First-principles data

Measurements on unstrained SiC (3C, F-43m) find a smallest direct gap of 6.0 eV (298 K).
Task: estimate the PBEsol result for SiC in P3m1 (+1.5% (0001) biaxial strain, out-of-plane dimension fixed).
Answer: calculated smallest direct gap 2.754 eV

Q: What does mBJ give for Cu2H2OS in Pm ((001) in-plane biaxial strain of +1.6%)?
A: The calculated smallest direct gap is 0.822 eV.

When In0.5Al0.5N (alloy, wurtzite, P63mc) is measured, the optical gap is 2.56 eV (film, sputtered on sapphire, degenerate n-type 10^20-10^21 cm-3, Burstein-Moss shifted).
Q: What does GLLB-SC give for ordered In0.5Al0.5N in P3m1 (+1.6% (0001) biaxial strain, out-of-plane dimension fixed)?
A: The calculated smallest direct gap is 2.006 eV.

Measurements on CdTiO3 (R-3) find a band gap of 3.98 eV (film, 125.07 nm, UV-Vis transmission).
Task: estimate the HSE06 result for rhombohedral CdTiO3 (+2% (0001) biaxial strain, out-of-plane dimension fixed).
Answer: calculated smallest direct gap 4.650 eV

When Mg0.2Zn0.8O (alloy, Fm-3m) is measured, the smallest direct gap is 4.73 eV (film, abstract says band gap).
Q: What does HSE06@PBE give for ordered Mg0.2Zn0.8O in Cm ((100) in-plane biaxial strain of +1%)?
A: The calculated smallest direct gap is 2.859 eV.

Q: What does PBEsol give for Cd4SSe2Te in Pm ((001) in-plane biaxial strain of -2%)?
A: The calculated smallest direct gap is 0.170 eV.

Measurements on unstrained TiO2 (rutile, P42/mnm) find a smallest direct gap of 3.2 eV.
Task: estimate the GW (G₀W₀@PBEsol) result for rutile TiO2 in P42/mnm (+2% uniaxial strain along [100]).
Answer: calculated smallest direct gap 3.407 eV

Q: What does r2SCAN0 give for CdZn3S2Se2 in P3m1 (+2.4% uniaxial deformation along [1-100])?
A: The calculated smallest direct gap is 2.699 eV.

Q: What does PBE0 give for CsRbHfF6 in P3m1?
A: The calculated smallest direct gap is 10.31 eV.

Task: estimate the GLLB-SC result for SnGeTi2O8 in P3 (at 1.5 GPa).
Answer: calculated smallest direct gap 6.583 eV

Q: What does r²SCAN give for Ga4Cl7 in R-3m?
A: The calculated smallest direct gap is 3.519 eV.

Task: estimate the PBE result for NaLaTi2O6 in P4/mmm.
Answer: calculated smallest direct gap 2.231 eV